Crystal & Symmetry & Case & observed & Theory & Remark & Result \\
\hline
La$_3$S$_6$Sb & No. 4 & neutral missing sulfur atom & - & r2SCAN+rVV10 & - & change in total supercell magnetisation on introducing a vacancy 0.00 μB \\
O$_9$Pr$_2$W$_2$ & No. 14 & - & - & HSE06 & 4f levels left out & theoretical lowest direct bandgap 4.82 eV; theoretical E$_g$ (with SOC) 4.77 eV \\
Sc$_4$SeTe$_2$(10$\bar{1}$7) surface & No. 166 & - & - & r2SCAN & - & WF 3.39 eV \\
As$_3$Be$_2$Ge$_2$P & No. 5 & - & - & r2SCAN & - & formation energy per atom -0.27 eV atom⁻¹ \\
AlBS$_4$Zn & No. 82 & - & - & G0W0 from r2SCAN & - & theoretical G0W0 band gap 4.64 eV \\
AgAl$_5$S$_8$ & No. 216 & - & Ag0.5Al2.5S4 (alloy, spinel, Fd-3m): density 3.26 g/cm³ (X-ray density) & r2SCAN & - & volumetric mass density 3.20 g/cc; formation energy ΔE$_{cp}$ relative to the most competing phases 27 meV/atom; cohesive energy 4.29 eV atom⁻¹ \\
Al$_3$Ni$_4$Si & No. 146 & - & - & r2SCAN & - & modulus of rigidity (G) 96 GPa; Young's modulus 244 GPa \\
Cl$_{48}$Cs$_8$K$_8$Pb$_{15}$Tc & No. 1 & - & - & r2SCAN+rVV10 & - & modulus of rigidity (G) 8 GPa; Young's modulus 22 GPa \\
Mg$_4$Nb$_6$O$_{19}$ & No. 197 & - & - & r2SCAN+rVV10 & - & volumetric mass density 4.69 g/cc; formation energy ΔE$_{cp}$ relative to the most competing phases 221 meV/atom; cohesive energy 6.32 eV atom⁻¹ \\
Co$_3$Pt$_5$ & No. 65 & boron interstitial & - & r2SCAN & - & binding energy of an extra boron atom to the host lattice -0.18 eV; volume occupied by a single inserted B atom 7.4 Å^3; Δμ$_{tot}$ of the cell upon incorporation of a single B atom -1.04 μB \\
Ag$_{16}$Al$_8$In$_7$ScSe$_{32}$ & No. 82 & - & - & HSEsol & - & volume per atom 25.5 Å³ per atom \\
Hf$_3$Ir$_2$Y & No. 26 & - & - & r2SCAN & - & formation energy per atom -0.81 eV atom⁻¹ \\
Ag$_3$BiTe$_4$ & No. 2 & - & - & r2SCANh & - & formation energy per atom -0.12 eV atom⁻¹ \\
IrPSe & P213 & - & - & HSE06 & - & theoretical E$_{gap}$ 2.25 eV \\
Ag$_{40}$AlAu$_{15}$ & No. 1 & - & - & r2SCAN & - & net magnetic moment μ 0.00 μB per atom \\
MoO$_{48}$Sc$_{11}$W$_{12}$ & No. 10 & - & - & r2SCANh & the magnetic order is undecided & largest site-resolved magnetic moment 1.60 μB; spontaneous magnetization 0.21 T; E(lowest non-FM order) − E(FM) 8 meV per magnetic atom \\
Na$_4$O$_5$Se & No. 2 & - & - & r2SCAN & - & formation energy per atom -1.49 eV atom⁻¹ \\
B$_3$InO$_6$ & No. 5 & - & - & the study of doping limits (r2SCAN, against HSE06's band edges) & - & n-type doping limit below the CBM -0.39 eV; VBM-referenced Fermi energy at the hole-doping limit 0.75 eV \\
LaZn2 & Imma & - & - & r2SCAN & - & theoretical E$_{gap}$ 0.00 eV \\
BaO$_6$SrTi$_2$ & No. 107 & - & - & derived from HSE06, and from the study of doping limits (r2SCAN, against HSE06's band edges) & - & width of the Fermi-level window between the doping limits 3.52 eV \\
CuGeSiP3 & Cm & - & - & LDA & - & formation energy per atom -0.18 eV atom⁻¹ \\
ZnAs & Pbca & neutral Zn vacancy, Zn-rich & - & r2SCAN & - & E$_{form}$ 1.08 eV \\
CCdFKO$_3$ & No. 188 & - & volume 14.43 Å³/atom (293 K, diffraction) & r2SCAN+rVV10 & - & volume per atom 14.2 Å³ per atom \\
MgTe$_4$Zn$_3$(102) surface & No. 121 & - & - & r2SCAN+rVV10 & - & ionisation energy 5.57 eV \\